DFT results

| crystal | space group | theory | volume [Å³ per atom] | experimental value |
|---|---|---|---|---|
| Ag8SbP2 | C2/m, monoclinic | HSE06 hybrid DFT | 19 | - |
| ordered Rb2Na0.5Li0.5BP2 | Cm, monoclinic | r2SCAN meta-GGA | 28 | - |
| LaSF | P4/nmm | PET-MAD-S 1.6 (machine-learned potential) | 19 | volume 18.96 Å³/atom (diffraction) |
| La2Ga2In2O | I4/mmm | MACE-MPA-0 (machine-learned potential) | 25 | - |